With r2SCAN+rVV10, we obtain for GeAs4STe6 [P-3m1] an average volume per atom of 26.8 Å³ per atom.

With SevenNet-l3i5+D3(BJ) (machine-learned potential), we obtain for CaLa2O4 [Fd-3m] an average volume per atom of 18.4 Å³ per atom.

Calculations on wurtzite CdS [P6_3mc] (-2% uniaxial strain along [11-20]) with Stillinger-Weber (force field) yield an average volume per atom of 24.5 Å³ per atom. Experimentally, unstrained CdS (P63mc) has a volume of 25.12 Å³/atom (diffraction).

With DFT (r2SCAN), we obtain for CsCaP [P4/nmm] (+1% biaxial strain in the (001) plane) an average volume per atom of 35.3 Å³ per atom.

With PET-OMAD-S+D3(BJ) (machine-learned potential), we obtain for Ca3N2 [P6_3/mmc] an average volume per atom of 17.9 Å³ per atom.

Calculations on Mg3Zn3Se5Te [P3m1] with hybrid DFT (HSE06) yield an average volume per atom of 25.8 Å³ per atom.

Calculations on A15 Ta3Au [Pm-3n] with HSE12s yield an average volume per atom of 17.7 Å³ per atom. Measurements on it find a volume of 17.78 Å³/atom (diffraction).

Calculations on PtRu [R-3m] with DFT-PBEsol yield an average volume per atom of 14.2 Å³ per atom.

With MACE-MPA-0 (machine-learned potential), we obtain for CaOsPtSi2 [I-4m2] an average volume per atom of 17.1 Å³ per atom.

Calculations on Rb2Zn2OSe2 [C2/m] (-1% uniaxial strain along [100]) with DFT (LDA) yield an average volume per atom of 22.4 Å³ per atom.

With PET-OMAD-S (machine-learned potential), we obtain for PtGe [R-3m] an average volume per atom of 17.3 Å³ per atom. In experiments on PtGe (Pnma), the volume is 16.14 Å³/atom (diffraction).

Calculations on gamma-FeSi2 (+3.6% biaxial strain in the (001) plane) with DFT (r2SCAN) yield an average volume per atom of 13.0 Å³ per atom. Experimentally, unstrained FeSi2 (P4/mmm) has a volume of 12.88 Å³/atom (diffraction).

With PET-OMAD-S (machine-learned potential), we obtain for ordered Zr0.5Ti0.5GeO4 [Immm] an average volume per atom of 10.5 Å³ per atom.

With TM, we obtain for K2ZnTe2 [Ibam] an average volume per atom of 34.3 Å³ per atom.

Calculations on GaSb (+1.5% biaxial strain in the (110) plane) with PET-OMat-S+D3(BJ) (machine-learned potential) yield an average volume per atom of 29.4 Å³ per atom.

With DFT (r2SCAN), we obtain for TaTiWSi6 [Fmm2] an average volume per atom of 14.0 Å³ per atom.

Calculations on FePtAgNi5 [P4/mmm] with DFT-PBEsol yield an average volume per atom of 11.9 Å³ per atom.

With PET-MAD-S 1.6 (machine-learned potential), we obtain for Ge an average volume per atom of 23.0 Å³ per atom. In the lab, it shows a volume of 22.64 Å³/atom (298 K, diffraction).

With DFT-PBEsol, we obtain for WV2N [C2/m] an average volume per atom of 11.6 Å³ per atom.

Calculations on ordered Sn0.25Si0.25Ge0.5 [Fmm2] (+4.5% biaxial strain in the (010) plane) with DFT-PBEsol yield an average volume per atom of 27.2 Å³ per atom.

Calculations on L21 ScCo2Sn (at 20 GPa) with optB86b-vdW yield an average volume per atom of 13.1 Å³ per atom. Measurements on ScCo2Sn (Fm-3m) at ambient pressure find a volume of 14.81 Å³/atom (diffraction).

Calculations on LiScPtSi [F-43m] (+1% biaxial strain in the (001) plane) with DFT (r2SCAN) yield an average volume per atom of 14.9 Å³ per atom.

With hybrid DFT (HSE06), we obtain for Lu2Se3 [R-3c] an average volume per atom of 27.4 Å³ per atom.

With hybrid DFT (HSE06), we obtain for Ca2AsCl [P4/mmm] an average volume per atom of 25.9 Å³ per atom.

With DFT (r2SCAN), we obtain for K2RbYI6 [R3] an average volume per atom of 49.5 Å³ per atom.

Calculations on C [R-3m] with DFT (LDA) yield an average volume per atom of 8.9 Å³ per atom. When C (Fd-3m) is measured, the volume is 5.67 Å³/atom (323 K, diffraction).

Calculations on MoTa3Nb2C3 [P3m1] with DFT-PBEsol yield an average volume per atom of 13.5 Å³ per atom.

With MACE-MPA-0 (machine-learned potential), we obtain for NbNO [C2/m] an average volume per atom of 14.2 Å³ per atom. In experiments on NbNO (P21/c), the volume is 10.65 Å³/atom (diffraction).

Calculations on ordered Li0.5Na0.5AlS2 [I-4] with optB86b-vdW yield an average volume per atom of 21.3 Å³ per atom.

Calculations on Cu2HgGeTeSSe2 [P1] with PET-OMAD-S (machine-learned potential) yield an average volume per atom of 23.1 Å³ per atom.

With PET-MAD-S 1.6 (machine-learned potential), we obtain for La3ZnIn2 [P4/mmm] (+1.5% biaxial strain in the (001) plane) an average volume per atom of 29.0 Å³ per atom.

Calculations on NaCd2ScSe3S [Cm] with DFT-PBEsol yield an average volume per atom of 27.9 Å³ per atom.